Calculated properties

When ScHf4Tl5 (P4/mmm) is calculated with DFT-r2SCAN (remark: doubtful: the cells may be in different spin or electronic states, so their differences needn't come from the stated change), the DOS within ~0.2 eV of E$_F$ is 0.661 states/eV per atom.

When Al1 Ca1 F6 (Fm$\bar{3}$m) is calculated with PET-MAD-S 1.6 (machine-learned potential) (remark: without LO-TO splitting), the highest optical phonon frequency at Γ is 604 1/cm.

When Ir1 V5 (Cmmm) ((100)-plane biaxial strain: +3%) is calculated with PET-OMAD-S (machine-learned potential), the strain energy is 18.99 meV atom⁻¹ and the direction-averaged in-plane stress σ$_{ip}$ (positive for tension) is 7.262 GPa.

We ran BLYP on BaCa2CuSi2O8 (P-3m1) (remark: doubtful: the run may have ended in a false, metastable or unconverged electronic or spin state) and found that its net magnetization is 0.00 μB/atom.

When Au9 Cu1 Zn2 (Cmmm) is calculated with DFT-r2SCAN, the crystallographic density D$_x$ is 16.59 g/cc, the average nearest-neighbour interatomic distance is 2.733 angstrom, the lattice constant a is 4.116 angstrom, the unit-cell parameter b is 12.24 angstrom, the lattice parameter c is 7.817 angstrom and the average distance from the Zn site to its 12 nearest neighbors is 2.780 angstrom.

When Al3 Pd2 Y1 (P6/mmm) is calculated with DFT-PBEsol (remark: without LO-TO splitting), the highest optical phonon frequency at Γ is 462 1/cm.

We ran DFT-PBEsol on cubic PuAl$_3$ ((001)-plane biaxial strain: +3%) and found that its atomic volume is 19.4 Å3/atom.

We ran DFT-r2SCAN on Mn1 Os1 Si2 (P2$_1$) (pressure: 6 GPa) and found that its net magnetization is 0.51 μB/atom.

When In1 Ni2 Ti2 (P4/mbm) is calculated with DFT (LDA), the ΔH$_f$ is -0.47 eV/atom.

When Hf2 S4 Se2 Sn1 (P3m1) (pressure: 0.5 GPa) is calculated with vdW-DF-cx, the computed E$_{gap}$ is 0.55 eV.

When C$_4$H$_{10}$N$_4$O$_2$ (P$\bar{1}$) is calculated with HSE06+D3, the lattice constant a is 5.031 angstrom, the unit-cell parameter b is 7.881 angstrom, the lattice parameter c is 8.973 angstrom, the crystallographic density D$_x$ is 1.461 g/cc, the average nearest-neighbour interatomic distance is 1.085 angstrom and the shortest N–X distance (X in the first shell) is 1.006 angstrom. In the lab, it shows a = 5.112, b = 7.944, c = 9.247 Å (295 K, X-ray diffraction, on the paper's own axes).

When La2 N1 (P6$_3$mc) is calculated with OFR2, the computed E$_{gap}$ is 0.00 eV.

We ran DFT-HSE06 on Co4 Fe1 Ni8 (C2/m) (remark: doubtful: it includes the strain energy of another functional's geometry) and found that its ΔH$_f$ is -0.10 eV/atom.

We ran MS0 on Bi1 Mn2 Pd12 Sb1 (I4/mmm) (alternating spin-up and spin-down (101) planes) and found that its DOS within ~0.4 eV of E$_F$ is 0.676 states/eV per atom and its max. atomic spin moment m$_s$ is 4.250 μB.

We ran PET-OMAD-S (machine-learned potential) on CuHg2GaSe4 (Cm) and found that its Hill shear modulus is 16.14 GPa, its isotropic Young's modulus in the Voigt–Reuss–Hill (VRH) scheme is 43.86 GPa, its Poisson's ratio from the Hill-averaged bulk and shear moduli is 0.358, its polycrystalline longitudinal sound velocity is 3.211 km/s, its transverse wave speed c$_T$ in a polycrystalline solid is 1.508 km/s and its elastic Debye temperature θ$_D$ is 173.2 K.

When C3 Cu2 S3 (P$\bar{1}$) is calculated with DFT-PBEsol, the DOS within ~0.4 eV of E$_F$ is 0.222 states/eV per atom.

When Ca1 Co1 Ge1 (P4/nmm) (pressure: 6 GPa) is calculated with DFT-PBEsol, the DOS within ~0.2 eV of E$_F$ is 0.638 states/eV per atom, the Hill shear modulus is 51.84 GPa, the isotropic Young's modulus in the Voigt–Reuss–Hill (VRH) scheme is 132.8 GPa, the C$_{11}$ is 184.1 GPa, the C$_{12}$ is 67.05 GPa and the C$_{13}$ is 71.14 GPa.

We ran rVV10 on Mo1 S2 Se2 V1 (P$\bar{6}$m2) and found that its net magnetization is 0.13 μB/atom.

When Al2 Co3 Ga1 (I4/mmm) (I4/mmm-type order, 56% pairs of dissimilar atoms) is calculated with DFT-r2SCAN, the atomic volume is 11.3 Å3/atom.

We ran HSEsol on Lu3 Nb1 O7 (Pnma) and found that its transverse wave speed c$_T$ in a polycrystalline solid is 3.146 km/s and its elastic Debye temperature θ$_D$ is 449.7 K.

When Ni1 Rh1 V2 (Cmcm) (+1% uniaxial strain parallel to [100]) is calculated with MACE-MPA-0 (machine-learned potential), the atomic volume is 13.0 Å3/atom.

We ran rev-vdW-DF2 on Ga2 Mg2 S5 (P$\bar{3}$m1) ((0001)-plane biaxial strain: -2%) and found that its strain energy is 7.689 meV atom⁻¹ and its direction-averaged in-plane stress σ$_{ip}$ (positive for tension) is -3.023 GPa.

When Ag6 Bi1 Pd3 Sn2 (P3m1) is calculated with PET-OMat-S (machine-learned potential), the C$_{11}$ is 98.12 GPa, the C$_{12}$ is 115.2 GPa, the C$_{13}$ is 55.88 GPa, the C$_{33}$ is 96.10 GPa and the C$_{44}$ is 6.84 GPa.

When Cl3 F1 Mg1 Tl2 (Immm) is calculated with DFT-HSE06, the computed direct band gap is 3.594 eV.